DFT results

NbLi₄O₄ (I4/m), under biaxial strain of +1.5% in the (001) plane; GGA-PBE (remark: doubtful: the k-mesh, or the interpolation on it, may be too coarse); density of states N(E) averaged over approximately EF ± 0.2 eV: 0.030 states/eV per atom
NiAs-type ZrTe; DFT-LDA; ΔEf: -0.97 eV atom⁻¹
ZrPbO₃ (Amm2); GGA-PBE; cell volume per atom: 15.0 Å^3/atom; vs expt.: volume 14.36 Å³/atom (diffraction)
PtNa₂Cl₆ (Fm3̄m); GGA-PBEsol; cell volume per atom: 23.7 Å^3/atom
HfSiC₂ (P3m1); PET-OMAD-S (machine-learned potential); ΔEf: -0.08 eV atom⁻¹
AlGa₄NAs₄ (I4̄m2); GFN1-xTB (tight binding); bulk modulus B: 64 GPa
MoNbLiO₆ (R3); GGA-PBE (remark: doubtful); directionally averaged hole effective mass (harmonic mean): 4.938 m_0
anti-La2O3-type Mg₃Sb₂; r²SCAN; cell volume per atom: 26.2 Å^3/atom; vs expt.: volume 26.18 Å³/atom (diffraction)
InNaI₂O₆ (Pc), under biaxial strain of +0.75% in the (001) plane; HSE06@PBE; calculated E_gap: 1.77 eV
MoSi2-type Hf2Cu (I4/mmm), +1.6% biaxial strain in the (001) plane; r²SCAN+SOC; calculated E_gap: 0.00 eV
PdCo (P3̄m1); GGA-PBE; density of states N(E) averaged over approximately EF ± 0.2 eV: 0.866 states/eV per atom; ⟨vF⟩: 3.700 10⁵ m/s; degree of spin polarisation around EF: -59.04 %; maximum spin magnetic moment on a single atom: 1.859 Bohr magnetons; direction-averaged Drude plasma frequency: 5.988 eV; in-plane Drude plasma frequency: 6.423 eV; vs expt.: PdCo (phase not stated): ordered moment 2 μB (for Co, neutron diffraction)
L12 Ni3Pd (Pm-3m); GGA-PBEsol (remark: without LO-TO splitting); highest optical phonon frequency at Γ: 276 cm-1